DFT results

CdFeCr4S8 (space group F-43m)
functional: PBEsol
remark: not the ground state
atomic volume: 17.9 Å3/atom

Sb (space group Pm-3m)
functional: LDA
atomic volume: 28.5 Å3/atom
observed: volume = 31.55 Å³/atom (diffraction)

Cd2B2O5 (space group P-1), +1% biaxial strain in the (010) plane
functional: PET-OMAD-S (machine-learned potential)
atomic volume: 11.8 Å3/atom
observed: unstrained Cd2B2O5 (P-1): volume = 11.68 Å³/atom (293 K, diffraction)

Y2AlN3 (space group Immm)
functional: PBEsol
atomic volume: 12.5 Å3/atom

Ga2TeSe (space group P3m1), ε_[11-20] = +0.8%, uniaxial
functional: MACE-MPA-0+D3(BJ) (machine-learned potential)
atomic volume: 27.0 Å3/atom

Sc2InGaS6 (space group Cm)
functional: PBEsol
atomic volume: 21.1 Å3/atom

cubic antiperovskite Li3OCl
functional: LDA
atomic volume: 10.8 Å3/atom

Ta2Mo3Co3 (space group Amm2), at 3 GPa
functional: EAM (force field)
atomic volume: 14.4 Å3/atom